crystal; space group; system; functional; remark; formation energy from the elements [eV/atom]; observed
Fe2Ni5Pt; #47; -; PBE; -; -0.12; -
Hf2Se3Te; #164; P-3m1 order with 25% unlike pairs; PET-MAD-S 1.6 (machine-learned potential); doubtful: it includes the strain energy of another functional's geometry; -1.39; -
NbO2SSr; #123; -; PBE; doubtful: it includes the strain energy of another functional's geometry; -2.25; -
Pt3S2Se4; #156; -; PBE+D3(BJ); -; -0.40; -
Sr2ScTaO6; Amm2; -; PBEsol; -; -3.24; -
Sr2ZrTiO6; Pmm2; -; PBE; doubtful: it includes the strain energy of another functional's geometry; -3.20; -
Eu2Ga2Mg; #127; -; PBE+U; -; -0.33; -
GePb2Si3; #22; -; r2SCAN; -; 0.49; -
PbFCl-type BrCaF; #129; -; r²SCAN+D3(BJ); doubtful: it includes the strain energy of another functional's geometry; -3.43; -
Ge2HfTi; #59; -; MACE-MPA-0 (machine-learned potential); doubtful; -0.45; -
In2S3; Imm2; -; PET-MAD-S 1.6 (machine-learned potential); -; -0.74; In2S3 (I41/amd): formation enthalpy = -360 kJ/mol (298 K, thermochemical tables)
LuYGa2O6; Imm2; -; MACE-MPA-0 (machine-learned potential); -; -2.81; -